A two-dimensional crystal of Mo3S4Te2 (uniaxial strain of -0.8% parallel to the shortest primitive vector) was studied in Stillinger-Weber (force field), where its strain energy E_s equals 0.509 meV per atom and its uniaxial membrane stress (negative in compression) equals -0.653 N/m.
Within MACE-MPA-0 (machine-learned potential), VFeN2 (space group P-4m2) (-2% [100] uniaxial strain) is found to have a strain energy E_s of 1.714 meV per atom and a uniaxial stress (tension positive) of -2.806 GPa.
TiIr3O8 (space group P2/m) was studied in PBEsol (remark: doubtful: it includes the strain energy of another functional's geometry), where its ΔH_f equals -1.4 eV per atom.
Within GW (G₀W₀@PBE), defect chalcopyrite mercury gallium selenide (space group I-4) is found to have a computed bandgap energy of 1.8 eV. In experiments on it, the band gap is 1.95 eV (300 K, unpolarized, optical absorption).
Within r²SCAN, ScSi2NbO8 (space group I-4m2) is found to have a hole effective mass (harmonic mean over directions) of 2.442 mₑ.
ordered NiGe0.5Si0.5 (space group Pmm2) (+1% [100] uniaxial strain) was studied in PBE, where its maximum distance from Si to its first-shell neighbors equals 2.773 Å and its strain averaged over the two transverse directions equals -0.504 %.
Within PET-OMat-S (machine-learned potential), LiNd2AgSb4 (space group P-4m2) is found to have an elastic stiffness c44 of 31.84 GPa.
MnAu (space group C2/m) (-1% biaxial strain in the (100) plane) was studied in PBEsol (remark: doubtful: a label or description may not fit the structure that was computed), where its unit-cell parameter c equals 4.629 Å and its out-of-plane strain ε_⊥ for the (100) orientation equals 0.915 %.
Within MACE-MPA-0 (machine-learned potential), lacunar spinel Mo4AlS8 (space group F-43m) ((001) in-plane biaxial strain of -1.5%) is found to have a volume of 18 Å^3/atom. In experiments on unstrained Mo4AlS8 (F-43m), the volume is 17.65 Å³/atom (diffraction).
TiZnGa2 (space group P4/mmm) (+1% [001] uniaxial strain) was studied in PET-OMat-S (machine-learned potential), where its strain energy E_s equals 0.725 meV per atom and its uniaxial stress (tension positive) equals 1.516 GPa.
Within HSE06@PBE, orthorhombic perovskite rubidium niobate ((001) in-plane biaxial strain of +2%) is found to have a computed minimum vertical band gap of 4.802 eV.
t-zirconia (+3% [110] uniaxial strain) was studied in LDA, where its volume equals 11 Å^3/atom. In experiments on unstrained ZrO2 (P42/nmc), the volume is 11.13 Å³/atom (diffraction).